Calculated properties

AlBO3 (P213) | DFT-HSE06 | theoretical minimum direct band gap 7.50 eV
Mn2Co4SiB (P4/mmm) | DFT-r2SCAN | maximum local magnetic moment 2.93 μ_B | magnetization 1.29 T | magnitude of the spin polarization at the Fermi level 90 % | magnetic energy difference ΔE = E_other − EFM (lowest-energy other order) 83 meV per magnetic atom
CoMnSe2 (I-42d) | DFT-r2SCAN | maximum local magnetic moment 4.20 μ_B | magnetization 0.25 T | magnetic energy difference ΔE = E_other − EFM (lowest-energy other order) -197 meV per magnetic atom
Ba3Fe2O5F2 (I4/mmm) | DFT-r2SCAN | volume 14.9 Å³ per atom
MoMnP (Pnma) | DFT-r2SCAN | maximum local magnetic moment 2.31 μ_B | magnetization 0.00 T | magnitude of the spin polarization at the Fermi level 0.0 % | magnetic energy difference ΔE = E_other − EFM (lowest-energy other order) -78 meV per magnetic atom
KCaBi (P4/nmm) | DFT-r2SCAN | ΔEf -0.88 eV per atom
Ag2FeF6 (P4_2/m) | r²SCAN+U | maximum local magnetic moment 4.04 μ_B | magnetization 0.00 T | magnetic energy difference ΔE = E_other − EFM (lowest-energy other order) -71 meV per magnetic atom
Heusler Co2MnSb (Fm-3m), double counting: fixed, kelvin: 600 | PBEsol+DMFT at 600 K with a fixed double counting | percentage of magnetic-ion-derived states at the poorer edge of the DMFT gap Eg, reported as 0 if Eg is zero or set by a wide band 0.0 %
DyNi4B (P6/mmm) | r²SCAN+U | ΔE(2+ → 3+) -2.36 eV per ion | volumetric shrinkage −ΔV/V on valence change from 2+ to 3+ 2.8 %
Mn6NiZnSn (P3m1) | DFT-r2SCAN | epitaxial strain on Co(0001) (best simple symmetry-preserving lattice match) 1.5 %
Heusler Fe2TiSn (Fm-3m) | DFT-r2SCAN | maximum local magnetic moment 2.19 μ_B | magnetization 0.00 T | magnitude of the spin polarization at the Fermi level 0.0 %
Cs2RbMoO3F3 (R3m) | DFT-r2SCAN | misfit strain for the best symmetry-preserving match to Si(111) 2.1 % | minimum matching area on Si(111) within 2% lattice mismatch 128 Å² | epitaxial strain on Si(111) (best simple symmetry-preserving lattice match) 2.1 % | misfit strain for the best simple lattice match to Si(111) 2.1 %
LaMnAsO (Cmcm) | r²SCAN+rVV10 | maximum local magnetic moment 3.48 μ_B | magnetization 0.00 T | magnitude of the spin polarization at the Fermi level 0.0 % | magnetic energy difference ΔE = E_other − EFM (lowest-energy other order) -237 meV per magnetic atom [lab value: LaMnAsO (tetragonal, P4/nmm): ordered moment = 3.34 μB (powder, for Mn, 2 K, neutron diffraction)]
rock-salt MnO (Fm-3m) | PBE+U | volume 11.5 Å³ per atom [lab value: volume = 10.96 Å³/atom (diffraction)]
rhombohedral FeF3 | r²SCAN+U | maximum local magnetic moment 4.08 μ_B | magnetization 0.00 T | magnetic energy difference ΔE = E_other − EFM (lowest-energy other order) -135 meV per magnetic atom [lab value: ordered moment = 4.45 μB (rhombohedral, for Fe, neutron diffraction), saturation magnetisation = 0.00402 T (300 K, weak ferromagnetic moment)]
KCo2Se2 (I4/mmm) | DFT-r2SCAN | theoretical band gap Eg 0.00 eV
monoclinic Li2CO3 | DFT-HSE06 | theoretical minimum direct band gap 7.33 eV [lab value: optical gap = 7.5 eV (roughly, between 7.1 and 7.6 eV by the onset's assumed shape, at 295 K, by reflection electron energy loss spectroscopy)]
SrZn(CO3)2 (P-4n2) | DFT-r2SCAN | volume 13.4 Å³ per atom
Fe2TiSi (Fm-3m) | DFT-r2SCAN | misfit strain for the best simple symmetry-preserving match to GaAs(111) 0.4 %
MnFe4Co5 (C2/m) | DFT-r2SCAN | ΔEf -0.23 eV per atom
SrSiO2(OH)2 (P4bm) | DFT-r2SCAN | theoretical minimum direct band gap 5.65 eV
CaMgFeAs2 (P3m1) | DFT-r2SCAN | ΔEf -0.77 eV per atom
KFeS2 (I-4m2) | DFT-r2SCAN | maximum local magnetic moment 3.43 μ_B | magnetization 0.00 T | magnetic energy difference ΔE = E_other − EFM (lowest-energy other order) -456.9 meV per magnetic atom [lab value: KFeS2 (phase not stated): ordered moment = 2.43 μB (single crystal, for Fe, 4.2 K, neutron diffraction)]
B3 LiCl | DFT-r2SCAN | oxidative stability limit versus lithium 4.13 V | reduction potential vs. Li 0.00 V | Li capacity of the first oxidation step 632 mAh/g | Li capacity of the first reduction step 0 mAh/g